formula & symmetry & system & functional & volume [Å³ per atom] & expt. \\
\hline
TiNb3C3 & R3m & - & DFT-HSE06 & 12.1 & - \\
Ba$_2$MgB$_2$O$_6$ & R$\bar{3}$m & - & DFT-r2SCAN & 12.5 & volume = 12.38 Å³/atom (diffraction) \\
Sc$_3$VO$_4$Br$_4$ & Fmm2 & - & r2SCAN+D3(BJ) & 19.6 & - \\
PdPt$_2$Al$_3$ & P4/mmm & - & DFT-HSE06 & 14.3 & - \\
W$_6$Al$_2$GaC$_3$ & Cm & - & DFT-r2SCAN & 13.0 & - \\
K$_2$CaH$_3$F & Immm & (001) plane strained biaxially by -1% & PET-MAD-S 1.6 (machine-learned potential) & 19.2 & - \\
LaRuSn$_3$ & I4mm & - & rMS-RPBEl & 25.0 & LaRuSn3 (Pm-3n): volume = 23.34 Å³/atom (diffraction) \\
SrAg$_2$Se$_2$ & P$\bar{3}$m1 & - & vdW-DF-C09 & 24.1 & - \\